DFT results

Co3NiSi8 (Cmmm, no. 65), ε_biax = -4.5% in the (001) plane by GFN1-xTB (tight binding) => energy relative to the unstrained cell 44.40 meV/atom, mean in-plane stress, positive in tension -13.06 GPa
Pb2TiSnO6 (P4/mmm, no. 123) by LDA => formation energy -2.2 eV per atom
yttrium sesquichloride (Y2Cl3) (C2/m, no. 12) by GGA-PBE => lattice constant b 3.845 Å, density 3.488 g/cm³, mean distance to the nearest neighbour 2.736 Å, β of the conventional cell 119.7 °, shortest distance from Cl to its first shell of neighbours 2.709 Å, longest distance from Cl to its first shell of neighbours 2.825 Å; vs expt.: a = 15.144, b = 3.825, c = 10.077 Å (powder, Guinier X-ray diffraction, on the paper's own axes)
Al3PAsSb (P3m1), +1.5% shear strain between [0001] and [11-20] by PET-OMAD-S (machine-learned potential) => energy relative to the unstrained cell 0.505 meV/atom, shear stress 0.448 GPa
Ge6S3SeTe2 (C2/m, no. 12) by r²SCAN => density 5.238 g/cm³, mean distance to the nearest neighbour 2.617 Å, lattice constant a 20.97 Å, lattice constant b 3.984 Å, lattice constant c 6.866 Å, β of the conventional cell 106.8 °
cubic sodium tetraselenophosphate (I-43m, no. 217) by PET-OMAD-S (machine-learned potential) => bulk modulus 23 GPa
TaNbP2 (P1, no. 1), Cm-type ordering by GGA-PBEsol => density 8.989 g/cm³, mean distance to the nearest neighbour 2.514 Å
WMoN2 (P3m1), +3% biaxial strain in the (10-10) plane by LDA (remark: doubtful: the k-mesh, or the interpolation on it, may be too coarse) => mean Fermi velocity 3.871 10⁵ m/s
titanium disulfide (TiS2), two-dimensional (2D) nanosheet by GFN1-xTB (tight binding) => lowest optical phonon at the zone centre (negative if imaginary) 196.6 cm⁻¹
Mg3Hg2ZnS6 (P3m1, no. 156) by PET-OMAD-S (machine-learned potential) => shear modulus (Hill average) 16.64 GPa, Young's modulus (Hill average) 45.64 GPa, elastic constant C11 82.07 GPa, elastic constant C12 50.29 GPa, elastic constant C13 43.65 GPa, elastic constant C33 93.75 GPa
NaFeSe2 (C2221, no. 20) by mBJ => calculated smallest direct gap 0.922 eV
LiPt (P213) by LAK (remark: doubtful: it includes the strain energy of another functional's geometry) => formation energy -0.4 eV per atom
cadmium metastannate (CdSnO3) (C2/m, no. 12), ε_biax = +2% in the (010) plane by SevenNet-l3i5 (machine-learned potential) => energy relative to the unstrained cell 6.551 meV/atom, mean in-plane stress, positive in tension 3.553 GPa
PbZnSe2 (P3m1), at 4 GPa by PET-OMAD-S (machine-learned potential) => volume 27 Å³ per atom
CaIn2SbP (P63mc, no. 186) by LAK => electron effective mass 0.23 electron masses
cadmium tin arsenide (CdSnAs2) (P-4m2, no. 115) by PBE+D3(BJ) => elastic Debye temperature 211.0 K; vs expt.: CdSnAs2 (I-42d): Debye temperature = 234.4 K (T to 0 K)
Pd2AgBi (Fm-3m, no. 225) by SCAN => density of states within about 0.2 eV of the Fermi level 0.338 states/eV per atom, mean Fermi velocity 8.364 10⁵ m/s
Ag2Co2Ge2O7 (Ama2, no. 40) by PBE+U => magnetic moment 0.0 μB per atom
AgH (P63mc) by LDA => elastic constant C33 164.8 GPa, elastic constant C44 26.90 GPa, Poisson's ratio (Hill average) 0.386, longitudinal speed of sound in a polycrystal 4.185 km/s, transverse speed of sound in a polycrystal 1.803 km/s, elastic Debye temperature 277.4 K
nickel monosilicide (NiSi) (Pmmn, no. 59) by r²SCAN => density of states within about 0.2 eV of the Fermi level 0.255 states/eV per atom, mean Fermi velocity 6.174 10⁵ m/s
B2 LuIr (Pm-3m), +0.5% biaxial strain in the (001) plane by PBEsol+SOC (remark: doubtful) => density of states within about 0.2 eV of the Fermi level 0.199 states/eV per atom, mean Fermi velocity 2.248 10⁵ m/s
TiMo2ReS8 (Pmm2), +1% biaxial strain in the (010) plane by GFN1-xTB (tight binding) => calculated band gap 0.0 eV
HfSnO4 (Cmmm, no. 65), [100] axis strained uniaxially by +2.4% by optB88-vdW => volume 13 Å³ per atom
NaSb (P4/mmm, no. 123), ε_biax = +2% in the (001) plane by PET-OMat-S (machine-learned potential) => volume 27 Å³ per atom; vs expt.: unstrained NaSb (P21/c): volume = 29.80 Å³/atom (diffraction)
V4Co3Ni5Sn4 (P-43m, no. 215) by GGA-PBEsol (remark: doubtful) => magnetic moment 0.0 μB per atom
GaAl2PAs2 (P3m1, no. 156), ε_biax = +2% in the (0001) plane by GW (G0W0@PBE) => calculated band gap 1.8 eV
copper(II) selenide (CuSe) (Fm-3m, no. 225) by LDA => density of states within about 0.2 eV of the Fermi level 0.464 states/eV per atom, mean Fermi velocity 8.961 10⁵ m/s, energy relative to the P63/mmc structure 5.57 meV/atom
Na2PbCuBr6 (Fm-3m, no. 225) by GGA-PBEsol (remark: doubtful) => density of states within about 0.2 eV of the Fermi level 0.184 states/eV per atom
VCo2Pb (Fm-3m) by WC (remark: doubtful: it includes the strain energy of another functional's geometry) => formation energy 0.3 eV per atom
KCoGe3O8 (C2, no. 5) by PBE+U => volume 17 Å³ per atom
Mo3CrN4 (P-6m2), P3m1 order with 6% unlike pairs by PET-OMat-S (machine-learned potential) => formation energy -0.5 eV per atom
Sr2SnHfO6 (P4/mmm, no. 123) by GGA-PBE => volume 14 Å³ per atom